First-principles data

FePt2Ni in P-6m2 by SevenNet-l3i5 (machine-learned potential) -> formation energy per atom -0.02 eV per atom
Mg7Zr in Fm-3m by PBE -> atomic volume 22.7 Å³/atom
TaPBr in P-6m2 by LDA (remark: without LO-TO splitting) -> highest Γ-point phonon frequency 334 cm^-1
monoclinic HfZr2NbO8 (hafnium zirconium niobium oxide) in P2/m by PBEsol -> formation energy per atom -3.26 eV per atom
Rb4VSbO5 in Cm by PBE+U -> atomic volume 25.5 Å³/atom
cubic Pb4SeS3 in Pm-3m, biaxially strained by +2.4% in the (001) plane by PET-OMat-S (machine-learned potential) -> energy relative to the unstrained structure 12.03 meV/atom, avg. in-plane stress (+ = tension) 2.729 GPa
perovskite KFeF3 by PBE (remark: not the ground state) -> calculated VBM–CBM gap 0.00 eV
fergusonite YTaO4 in C2/c by RPBE -> atomic volume 12.9 Å³/atom; vs experimental value: YTaO4 (P2/c): volume = 12.25 Å³/atom (diffraction)
tetragonal VO2 (vanadium oxide) in I4/mmm by PBEsol -> net magnetic moment μ 0.32 μB/atom
gamma TiAl by PBE -> atomic volume 16.2 Å³/atom
Na4Cr3CoO8 in P2/m by PBE+U -> formation energy per atom -2.08 eV per atom
trigonal InGa2As2Sb in P3m1 by r²SCAN (remark: doubtful) -> near-Fermi-level density of states (DOS, window half-width ≈ 0.2 eV) 0.011 states/eV per atom
orthorhombic TaVN2 (tantalum vanadium nitride) in Imm2 by PBE -> formation energy per atom -1.14 eV per atom
trigonal SnZrSi2O8 in P3m1 by MACE-MPA-0+D3(BJ) (machine-learned potential) -> lowest zone-centre optic mode frequency (negative when imaginary) -216.0 cm^-1
rhombohedral Gd2SeP in R-3m, biaxially strained by +1.5% in the (0001) plane by PBEsol -> atomic volume 23.7 Å³/atom
SnSi3C4 in P-43m by MACE-MPA-0 (machine-learned potential) -> Vickers hardness HV from an empirical formula 17.54 GPa, polycrystalline longitudinal sound velocity 8.637 km s⁻¹, polycrystalline shear wave velocity 5.121 km s⁻¹, Debye temperature derived from elastic moduli 742.4 K